Measurements on CaCuO2 (P4/mmm) find a bulk modulus of 96 GPa. According to PBEsol, infinite-layer CaCuO₂ has a bulk modulus of 135 GPa.